Calculated properties

[SCAN] CaF2 (No. 62) (remark: doubtful: it includes the strain energy of another functional's geometry): E_f = -4.2 eV atom⁻¹; vs experimental value: CaF2 (fluorite, Fm-3m): formation enthalpy = -1219.6 kJ/mol (298 K)
[DFT-PBEsol] TaW2Mo2 (No. 12): volume per atom = 16 Å3/atom
[DFT-r2SCAN] Sc5Al2P7 (No. 12), +1% biaxial strain parallel to (010): calculated electronic band gap = 0.0 eV
[GFN1-xTB (tight binding)] GeSi9 (I-4m2), +0.8% uniaxial strain along [100]: average electron effective mass = 0.36 m_e
[DFT (LDA)] 2H-WS2 (remark: without LO-TO splitting): ω_max(Γ) = 443 cm^-1; vs experimental value: highest zone-centre phonon = 438.3 cm⁻¹ (powder, 300 K, infrared reflectance)
[DFT-PBEsol] InFeO3 (No. 194), -2% biaxial strain parallel to (0001): length of lattice vector a = 3.240 Å, cell parameter along the c axis = 12.02 Å, density ρ = 6.643 g/cm3, mean nearest-neighbour distance = 1.949 Å, minimum first-shell distance around O = 1.871 Å, maximum first-shell bond length around oxygen = 1.919 Å; vs experimental value: unstrained InFeO3 (P63/mmc): a = 3.327, c = 12.175 Å (296 K, diffraction)
[DFT-r2SCAN] Ga3AlN2As2 (No. 35), +2% biaxial strain parallel to (001) (remark: doubtful): density of states within about 0.2 eV of the Fermi energy = 0.057 states/eV per atom
[DFT-PBE] CdZnPBr (No. 8): average distance from the Cd site to its 3 nearest neighbors = 2.852 Å
[DFT-PBEsol] LaInO3 (No. 167), uniaxial [0001] strain of -1%: length of lattice vector a = 5.895 Å, cell parameter along the c axis = 13.80 Å, density ρ = 7.237 g/cm3, mean nearest-neighbour distance = 2.182 Å, minimum first-shell distance around O = 2.148 Å, maximum first-shell bond length around oxygen = 2.320 Å
[DFT-PBE] CuNbO3 (No. 167): E_f = -1.9 eV atom⁻¹
[DFT (LDA)] HfPtSe2Te2, freestanding sheet (remark: doubtful): IP = 4.9 eV
[HSEsol] TiSe2, freestanding sheet, cell parameters taken from TiS2: calculated Eg^dir = 0.998 eV